Within PBEsol, GeO8SiZr2 (I-4) is found to have a mean atomic volume of 10.1 Å3/atom. orthorhombic lead monoxide (under biaxial strain of +0.5% in the (100) plane) was studied in rVV10 (remark: without LO-TO splitting), where its ω_max(Γ) equals 392 cm-1. Within PBEsol, LaPdSn (P63/mmc) is found to have a calculated bandgap of 0.00 eV. InGaB2P4 (Amm2) was studied in AM05, where its ΔHf equals -0.05 eV atom⁻¹. WC-type ZrS (P-6m2) (-2% biaxial strain in the (10-10) plane) was studied in HSE06, where its lowest zone-centre optic mode frequency (negative when imaginary) equals 341.5 cm-1. Nb5In (P4/mmm) (+3.6% biaxial strain in the (001) plane) was studied in HSE06 (remark: without LO-TO splitting), where its ω_max(Γ) equals 227 cm-1. CdSnTe4Zn2 (I-4) was studied in HSE06 (remark: without LO-TO splitting), where its ω_max(Γ) equals 168 cm-1. Within WC, Mo2Ni6Ru3W (C2/m) is found to have a D(E) averaged from about 0.4 eV below to about 0.4 eV above EF of 0.899 states/eV per atom. Within HSE06, GaO4ScZn (R3m) (under biaxial strain of -0.75% in the (0001) plane) is found to have a calculated minimum vertical band gap of 4.197 eV. Within PBEsol, Ge2SiSn2 (Cm) is found to have a D(E) averaged from about 0.2 eV below to about 0.2 eV above EF of 0.069 states/eV per atom, an arithmetic mean of the Voigt and Reuss shear moduli of 34.34 GPa, a Hill-averaged Young's modulus of 85.80 GPa, a ν_VRH of 0.249, an empirical-model Hv of 5.186 GPa and a longitudinal sound speed in the polycrystalline material of 4.473 km s⁻¹. Within DSH, AsBr2Ca3I (P4/mmm) is found to have a calculated bandgap of 2.98 eV. Within LDA, CSc2SiTi (P4/mmm) (same cell size and shape as Sc2TiGaC) is found to have a D(E) averaged from about 0.2 eV below to about 0.2 eV above EF of 0.696 states/eV per atom. Ba2GeSe6Si (C2) was studied in r2SCAN, where its effective mass of electrons equals 0.47 m0. Co2B (dicobalt boride) (I4/mcm) (under biaxial strain of +1.6% in the (001) plane) was studied in LDA, where its D(E) averaged from about 0.2 eV below to about 0.2 eV above EF equals 1.177 states/eV per atom, its spin polarization P close to the Fermi level equals -50.22 % and its highest spin magnetic moment among all atomic sites equals 0.879 μB. Experimentally, unstrained Co2B (I4/mcm) has an ordered moment of 0.81 μB (single crystal, for Co, magnetometry). PtTeO4 (I-4) was studied in B1WC, where its calculated minimum vertical band gap equals 1.711 eV. Within PBEsol, InNi2Si2 (I4/mmm) is found to have a calculated bandgap of 0.00 eV.